Calculated properties

With r2SCAN+rVV10, we obtain for CdSnTe<sub>2</sub> (11-20) (space group R3m) a surface energy of 0.37 J/m2.
With r2SCAN+rVV10, we obtain for KBa<sub>8</sub>Cu<sub>8</sub>P<sub>8</sub> (space group P-3m1) a net magnetization of 0.00 μ_B/atom.
Calculations on the (001) surface of HgGaS2Cl (space group I-42d) with band alignment in G0W0 (on r2SCAN's bands) yield an ionisation potential of the most stable crystal face from one-shot GW of 8.23 eV and a G0W0 electron affinity of 5.37 eV.
With r2SCAN, we obtain for CuS (space group P-3m1) an atomic volume of 16.9 Å³ per atom. In the lab, CuS (P63/mmc) shows a volume of 17.01 Å³/atom (diffraction).
Calculations on Fe<sub>3</sub>Al<sub>3</sub>Si<sub>2</sub> (011) (space group P-1) with r2SCAN yield a surface energy of 1.78 J/m2.
Calculations on Sr<sub>4</sub>Pb<sub>4</sub>FeGa<sub>3</sub>V<sub>4</sub>O<sub>24</sub> (space group P-43m) with HSE06 yield a net magnetization of 0.00 μ_B/atom.
Calculations on Sr<sub>4</sub>Bi<sub>2</sub>ScAlO<sub>12</sub> (space group P-1) with r2SCAN+rVV10 yield a rigidity modulus of 79 GPa and a Young's modulus of 202 GPa.
Calculations on a neutral missing O atom (VO) in ScAlGe<sub>3</sub>O<sub>9</sub> (space group P-1) with r2SCAN yield a vacancy-induced change in total magnetic moment of 0.00 μB.
With r2SCAN, we obtain for HfOs2Al2 (space group I4/mmm) a B<sub>0</sub> of 221 GPa.
Calculations on Zr<sub>6</sub>GeTa<sub>2</sub>O<sub>18</sub> (space group C2/c) with HSE06 yield a calculated VBM–CBM gap of 3.51 eV.
With HSE06, we obtain for Ba<sub>2</sub>CuScO<sub>3</sub>Te (space group P4/nmm) a calculated direct band gap of 2.13 eV and a calculated E<sub>g</sub>^SOC of 1.90 eV.
With LDA, we obtain for SmRu<sub>2</sub>Si<sub>2</sub> (116) (space group I4/mmm) an E<sub>vac</sub> − E<sub>F</sub> of 4.29 eV.
Calculations on PdIn7V7O28(SO4) (space group P1) with PBEsol yield a net magnetization of 0.00 μ_B/atom.
With r2SCAN, we obtain for ScFe2Rh4Hg2H (space group I4/mmm) an E<sub>form</sub> of -0.31 eV atom⁻¹.
With r2SCAN+rVV10, we obtain for Au<sub>2</sub>SiS<sub>3</sub> (space group P-1) an atomic volume of 23.2 Å³ per atom.
Calculations on Ag<sub>32</sub>Cu<sub>15</sub>Ge<sub>2</sub>O<sub>4</sub>(PO<sub>4</sub>)<sub>15</sub> (space group P1) with r2SCAN, without spin-orbit coupling, over all directions yield an electron effective mass m* of 1.94 m0.
Calculations on Cu<sub>2</sub>Ga<sub>2</sub>GeSiS<sub>8</sub> (space group C2) with HSE06 yield an E<sub>form</sub> of -0.65 eV atom⁻¹.
With the study of a defect (r2SCAN+rVV10, against HSE06's band edges), we obtain for a H interstitial defect (H<sub>i</sub>) in GeSi<sub>5</sub>C<sub>6</sub> (space group P3m1) a defect formation energy for a midgap Fermi level, minimized over the allowed atomic chemical potentials of 2.85 eV and a formation energy of H_i⁺ at the VBM of 1.54 eV.
Calculations on Al3C (space group R-3m) with r2SCAN+rVV10 yield an E<sub>form</sub> of -0.01 eV atom⁻¹.
Calculations on La<sub>2</sub>CoScO<sub>6</sub> (space group P2<sub>1</sub>/c) with r2SCAN yield an E<sub>form</sub> of -3.20 eV atom⁻¹.
With r2SCAN, we obtain for Sc<sub>4</sub>S<sub>4</sub>Br (space group I4/m) a B<sub>0</sub> of 75 GPa.
With r2SCAN, we obtain for Ra4CuAsS3 (space group P-3m1) a net magnetization of 0.00 μ_B/atom.
With r2SCAN, we obtain for GeSi (space group R-3m) a ρ of 3.90 g/cc, an energy relative to the most stable decomposition products of 14 meV per atom and a crystal binding energy relative to isolated atoms of 4.26 eV atom⁻¹.
With r2SCAN, we obtain for LuHf<sub>2</sub>Pt<sub>3</sub>Sn<sub>2</sub>Bi (space group I-4m2) a ρ of 12.98 g/cc, an energy relative to the most stable decomposition products of 13 meV per atom and a crystal binding energy relative to isolated atoms of 5.84 eV atom⁻¹.